Computed values

At the DD-RSH-CAM level, lithium peroxide [P4₂/mnm, tetragonal] (at 5 GPa) shows a theoretical smallest direct gap of 9.209 eV. Measurements on LiO (P63/mmc) at ambient pressure find an optical gap of 3.0 eV (powder, 295 K, UV/Vis diffuse reflectance).
According to DFT-PBEsol, TiTa2Ir [P42/mmc] has a phonon-limited resistivity at 300 K of 24.8 μΩ cm.
At the DFT-HSE06 level, Fe₅Ir [Cmmm, orthorhombic] shows a density of states within about 0.2 eV of the Fermi level of 0.308 states/eV per atom, a spin polarisation near the Fermi level of -27.62 % and a largest spin moment on one atom of 3.200 μB.
According to DFT-r2SCAN, CdZnSi2Sb4 [I-4] has a hole mass (harmonic mean over directions) of 0.111 m_e.